Computed values

crystal  symmetry  system  method  remark  result  experiment
AlWO₄  C2/m  -  r²SCAN+U  -  net moment 0.00 μB/atom  -
Ni₂PtAl₃  P4/mmm  -  r²SCAN+DMFT at 600 K with a fixed double counting, paramagnetic  -  paramagnet's gap by DMFT 0.0 eV; mass enhancement by DMFT 1.10; paramagnet's largest lasting local moment along one axis by DMFT 0.00 μB  -
In2Ti2O7  C2/m  -  HSE06  -  calculated band gap 4.86 eV  -
wurtzite-derived Mg₂SbN₃  -  -  HSE06  -  calculated band gap 2.70 eV  -
Ti₄MoCo  Cmmm  (130)-oriented surface  r2SCAN  -  work function 3.31 eV  -
Ru3Al2Si  Cmmm  (131) surface  r2SCAN  -  surface energy 2.37 J/m2  -
Rb₂Mg(H₂P₂O₇)₂·2H₂O  P-1  -  r²SCAN+rVV10  -  net moment 0.00 μB/atom  -
MoCoAs  Pnma  -  r2SCAN  -  net moment 0.02 μB/atom  -
yttrium pentaborate  P2₁/c  -  r2SCAN  -  net moment 0.00 μB/atom  -
Pm₄Si₃  I-43d  -  r2SCAN  -  density 5.95 g/cm³; energy above competing phases -8 meV/atom; states at Fermi level 0.06 per eV per atom  -
NaLiV₂O₆  C2/c  (20-1)-oriented surface  r2SCAN  -  surface energy 0.45 J/m2  -
CrBrCl2  C2/m  -  r²SCAN+rVV10  -  bulk modulus 24 GPa  -
B2 MgAu  Pm-3m  (111) surface  r2SCAN  -  surface energy 1.06 J/m2  -
AuSiP  R3m  -  r2SCAN  -  energy of formation -0.24 eV/atom  -
Fe7Al12  P-1  (1-10) surface  PBEsol  -  work function 4.38 eV  -
Co₂P₅O₁₆  P2/c  -  r²SCAN+U  the magnetic order is undecided  largest atomic moment 0.22 μB; magnetisation 0.04 T; lead of parallel spins over the best other order 0.0 meV per magnetic atom  -
NdRhIn₂  Cmcm  (130)-oriented surface  PBEsol  -  surface energy 1.06 J/m2  -
rock salt zirconium monosulfide  -  -  r2SCAN  -  net moment 0.00 μB/atom  -
CsCl-type YTl  Pm-3m  treated as non-magnetic  r2SCAN  -  density 8.98 g/cm³; states at Fermi level 0.698 per eV per atom  -
zinc blende magnesium selenide  F-43m  -  r²SCAN+rVV10  -  bulk modulus 51 GPa  MgSe (Fm-3m): bulk modulus 62.8 GPa (powder, energy-dispersive X-ray diffraction under pressure)
YHfNi  P4/nmm  -  r2SCAN  -  bulk modulus 91 GPa  -
BeB₂C₂  Pmmn  -  AFQMC on cohesion (against r²SCAN)  -  correction by AFQMC to the cohesive energy -0.15 eV per atom  -
AgCuFeO4  C2/m  -  r²SCAN+U  -  bulk modulus 114 GPa  -
V₆GeP  Pm-3  (210)-oriented surface  r2SCAN  -  work function 4.19 eV  -
HfMn2Ga5  I4/mmm  -  PBEsol+DMFT at 600 K with a fixed double counting, paramagnetic  -  paramagnet's gap by DMFT 0.0 eV; largest instantaneous local moment along one axis by DMFT 3.13 μB; paramagnet's largest lasting local moment along one axis by DMFT 2.77 μB  -
Sr3Fe2O5  Immm  -  r²SCAN+U  -  largest atomic moment 3.37 μB; magnetisation 0.00 T; lead of parallel spins over the best other order -105 meV per magnetic atom  ordered moment 2.76 μB (for Fe, 1.4 K, neutron powder diffraction)
KAs  P212121  -  r2SCAN  -  energy to give off solid As 0.67 eV per As atom; mass that the first step gives off as As 13.1 %  -
Li₂BaSiTe₄  I-42m  -  AFQMC on cohesion (with the RPA's size correction)  -  cohesive energy by AFQMC 3.484 eV per atom; share of the cohesive energy that comes from correlation 38 %  -
β-NaFeO2-type magnesium silicon nitride  -  -  diffusion Monte Carlo on cohesion (with LDA's fixed nodes)  -  cohesive energy by diffusion Monte Carlo 5.34 eV per atom  -
Sr3V2O8  R-3m  (10-11) surface  r²SCAN+rVV10  -  ionization energy 4.94 eV  -
Tl₂SnF₆  P-3m1  -  r²SCAN+rVV10  -  net moment 0.00 μB/atom  -
Li₂BeSiS₄  I-4  -  r2SCAN  -  bulk modulus 54 GPa  -